Computed values

According to HSE06, dysprosium ferrite orthoferrite has an electronic dielectric constant of 4.98, a refraction index of 2.23, a birefringence magnitude of 0.052, an optical reflectivity at photon energies below E_g of 0.145 and an electronic part of the polarisability (α_el) of 7.66 Å³ per formula unit. In experiments on DyFeO3 (Pnma), the size of the birefringence is 0.034 (orthorhombic perovskite, at 633 nm).
According to r2SCAN and HSE06, triclinic copper(II) titanate [#2] has an electronic dielectric constant of 5.16, an ε_0 − ε_∞ of 17.2, a refraction index of 2.27, a birefringence magnitude of 0.284, an optical reflectivity at photon energies below E_g of 0.151 and an electronic part of the polarisability (α_el) of 7.30 Å³ per formula unit.
According to HSE06, monoclinic β-molybdic anhydride has an electronic dielectric constant of 4.87, a refraction index of 2.21, a birefringence magnitude of 0.431, an optical reflectivity at photon energies below E_g of 0.142 and an electronic part of the polarisability (α_el) of 7.32 Å³ per formula unit. When MoO3 (Pnma) is measured, the electronic permittivity is 5.7 and the refractive index is 2.3.
According to r2SCAN and r2SCAN+rVV10, tetragonal silver cadmium indium sulfide (AgCd2InS4) [#121] has an electronic dielectric constant of 5.99, an ε_0 − ε_∞ of 3.18, a refraction index of 2.45, a birefringence magnitude of 0.012, an optical reflectivity at photon energies below E_g of 0.176 and an electronic part of the polarisability (α_el) of 29.4 Å³ per formula unit.
According to r2SCAN and r2SCAN+rVV10, orthorhombic Zn(dca)2 [#62] (remark: has imaginary modes) has an electronic dielectric constant of 2.76, an ε_0 − ε_∞ of 1.42, a refraction index of 1.66, a birefringence magnitude of 0.296, an optical reflectivity at photon energies below E_g of 0.062 and an electronic part of the polarisability (α_el) of 14.5 Å³ per formula unit. In the lab, Zn(N(CN)2)2 (phase not stated) shows a refractive index of 1.698 (single crystal, at 589 nm, middle principal value).
At the HSE06 level, cubic magnesium dioxide shows an electronic dielectric constant of 2.76, a refraction index of 1.66, a birefringence magnitude of 0.000, an optical reflectivity at photon energies below E_g of 0.062 and an electronic part of the polarisability (α_el) of 2.49 Å³ per formula unit.
According to HSE06, ZnSn2O5 [Cmcm] has an electronic dielectric constant of 3.63, a refraction index of 1.91, a birefringence magnitude of 0.046, an optical reflectivity at photon energies below E_g of 0.097 and an electronic part of the polarisability (α_el) of 11.7 Å³ per formula unit.
According to r2SCAN, sillenite-type bismuth silicon oxide has an electronic dielectric constant of 5.24, an ε_0 − ε_∞ of 46.2, a refraction index of 2.29, a birefringence magnitude of 0.000, an optical reflectivity at photon energies below E_g of 0.154 and an electronic part of the polarisability (α_el) of 76.4 Å³ per formula unit. As measured, it has an electronic permittivity of 5.7 (long-wavelength limit of the refractive index squared) and a refractive index of 2.53 (at 633 nm).
At the HSE06 level, tetragonal tantalum vanadium oxide (Ta9VO25) [#82] shows an electronic dielectric constant of 4.38, a refraction index of 2.09, a birefringence magnitude of 0.085, an optical reflectivity at photon energies below E_g of 0.125 and an electronic part of the polarisability (α_el) of 60.0 Å³ per formula unit.
At the HSE06 level, monoclinic Cu2SiS3 shows an electronic dielectric constant of 6.69, a refraction index of 2.59, a birefringence magnitude of 0.043, an optical reflectivity at photon energies below E_g of 0.196 and an electronic part of the polarisability (α_el) of 16.3 Å³ per formula unit.
According to HSE06, CaAl2O(BO3)2 [R-3c] has an electronic dielectric constant of 2.34, a refraction index of 1.53, a birefringence magnitude of 0.070, an optical reflectivity at photon energies below E_g of 0.044 and an electronic part of the polarisability (α_el) of 11.5 Å³ per formula unit.
At the r2SCAN level, orthorhombic silver sulfocyanide [#58] shows an electronic dielectric constant of 3.68, an ε_0 − ε_∞ of 3.72, a refraction index of 1.92, a birefringence magnitude of 0.254, an optical reflectivity at photon energies below E_g of 0.099 and an electronic part of the polarisability (α_el) of 9.12 Å³ per formula unit.
At the HSE06 level, hexagonal cesium neodymium oxide (CsNdO2) [#194] shows an electronic dielectric constant of 3.70, a refraction index of 1.92, a birefringence magnitude of 0.070, an optical reflectivity at photon energies below E_g of 0.100 and an electronic part of the polarisability (α_el) of 9.17 Å³ per formula unit.
According to HSE06, rhombohedral magnesium tungsten oxide (Mg3WO6) [#148] has an electronic dielectric constant of 3.62, a refraction index of 1.90, a birefringence magnitude of 0.029, an optical reflectivity at photon energies below E_g of 0.097 and an electronic part of the polarisability (α_el) of 12.1 Å³ per formula unit.
According to HSE06, CaSb2F12 [P-1] has an electronic dielectric constant of 2.01, a refraction index of 1.42, a birefringence magnitude of 0.004, an optical reflectivity at photon energies below E_g of 0.030 and an electronic part of the polarisability (α_el) of 12.8 Å³ per formula unit.
According to HSE06, BiSc2TaO8 [Cmmm] has an electronic dielectric constant of 4.72, a refraction index of 2.17, a birefringence magnitude of 0.322, an optical reflectivity at photon energies below E_g of 0.137 and an electronic part of the polarisability (α_el) of 19.6 Å³ per formula unit.
According to r2SCAN+U and HSE06, VF2 [P42/mnm] has an electronic dielectric constant of 2.42, an ε_0 − ε_∞ of 1.82, a refraction index of 1.55, a birefringence magnitude of 0.023, an optical reflectivity at photon energies below E_g of 0.047 and an electronic part of the polarisability (α_el) of 2.87 Å³ per formula unit.
According to r2SCAN+U and HSE06, Cr2TeO6 [P42/mnm] has an electronic dielectric constant of 4.58, an ε_0 − ε_∞ of 5.46, a refraction index of 2.14, a birefringence magnitude of 0.162, an optical reflectivity at photon energies below E_g of 0.132 and an electronic part of the polarisability (α_el) of 12.2 Å³ per formula unit.
According to HSE06, rhombohedral K3Cr(OH)6 [#167] has an electronic dielectric constant of 2.48, a refraction index of 1.58, a birefringence magnitude of 0.052, an optical reflectivity at photon energies below E_g of 0.050 and an electronic part of the polarisability (α_el) of 14.3 Å³ per formula unit.
At the HSE06 level, tetragonal barium praseodymium palladium oxide (BaPr2PdO5) [#127] shows an electronic dielectric constant of 4.75, a refraction index of 2.18, a birefringence magnitude of 0.076, an optical reflectivity at photon energies below E_g of 0.138 and an electronic part of the polarisability (α_el) of 18.3 Å³ per formula unit.
According to HSE06, tetragonal Be2SnGeAs4 [#82] has an electronic dielectric constant of 10.8, a refraction index of 3.29, a birefringence magnitude of 0.053, an optical reflectivity at photon energies below E_g of 0.285 and an electronic part of the polarisability (α_el) of 30.7 Å³ per formula unit.
At the r2SCAN+U and HSE06 level, monoclinic BaFe(AsO4)2 [#12] shows an electronic dielectric constant of 4.13, an ε_0 − ε_∞ of 8.46, a refraction index of 2.03, a birefringence magnitude of 0.242, an optical reflectivity at photon energies below E_g of 0.116 and an electronic part of the polarisability (α_el) of 20.7 Å³ per formula unit.
According to r2SCAN, orthorhombic CdGaON [#29] has an electronic dielectric constant of 5.70, an ε_0 − ε_∞ of 5.60, a refraction index of 2.39, a birefringence magnitude of 0.027, an optical reflectivity at photon energies below E_g of 0.168 and an electronic part of the polarisability (α_el) of 7.82 Å³ per formula unit.
According to PBEsol+U, monoclinic lanthanum vanadium oxide (La5V2O12) [#5] has an electronic dielectric constant of 5.02, an ε_0 − ε_∞ of 17.5, a refraction index of 2.24, a birefringence magnitude of 0.195, an optical reflectivity at photon energies below E_g of 0.147 and an electronic part of the polarisability (α_el) of 38.2 Å³ per formula unit.
At the HSE06 level, YBiCu2O2S2 [P4mm] shows an electronic dielectric constant of 7.45, a refraction index of 2.73, a birefringence magnitude of 0.139, an optical reflectivity at photon energies below E_g of 0.215 and an electronic part of the polarisability (α_el) of 20.3 Å³ per formula unit.
According to HSE06, trigonal LaRuSbO6 [#149] has an electronic dielectric constant of 4.33, a refraction index of 2.08, a birefringence magnitude of 0.213, an optical reflectivity at photon energies below E_g of 0.123 and an electronic part of the polarisability (α_el) of 15.7 Å³ per formula unit.
At the HSE06 level, LiCrW2O8 [C2/c] shows an electronic dielectric constant of 4.73, a refraction index of 2.18, a birefringence magnitude of 0.120, an optical reflectivity at photon energies below E_g of 0.137 and an electronic part of the polarisability (α_el) of 17.0 Å³ per formula unit.
At the r2SCAN and r2SCAN+rVV10 level, tetragonal Ba(OH)Br·2H2O [#129] shows an electronic dielectric constant of 2.89, an ε_0 − ε_∞ of 3.92, a refraction index of 1.70, a birefringence magnitude of 0.052, an optical reflectivity at photon energies below E_g of 0.067 and an electronic part of the polarisability (α_el) of 11.0 Å³ per formula unit.
At the r2SCAN level, triclinic SrSc2(SeO3)4 [#2] shows an electronic dielectric constant of 3.37, a refraction index of 1.84, a birefringence magnitude of 0.137, an optical reflectivity at photon energies below E_g of 0.087, an electronic part of the polarisability (α_el) of 30.4 Å³ per formula unit and a largest ω_LO among the polar modes of 882 1/cm.
At the HSE06 level, Sc2AlMoO6 [R3] shows an electronic dielectric constant of 4.38, a refraction index of 2.09, a birefringence magnitude of 0.060, an optical reflectivity at photon energies below E_g of 0.125 and an electronic part of the polarisability (α_el) of 13.7 Å³ per formula unit.
At the r2SCAN level, orthorhombic calcium magnesium sulfide (Ca2MgS3) [#71] shows an electronic dielectric constant of 4.74, an ε_0 − ε_∞ of 16.3, a refraction index of 2.18, a birefringence magnitude of 0.005, an optical reflectivity at photon energies below E_g of 0.137 and an electronic part of the polarisability (α_el) of 16.9 Å³ per formula unit.
According to r2SCAN, monoclinic caesium magnesium phosphate [#14] has an electronic dielectric constant of 2.40, an ε_0 − ε_∞ of 4.98, a refraction index of 1.55, a birefringence magnitude of 0.003, an optical reflectivity at photon energies below E_g of 0.046 and an electronic part of the polarisability (α_el) of 9.08 Å³ per formula unit.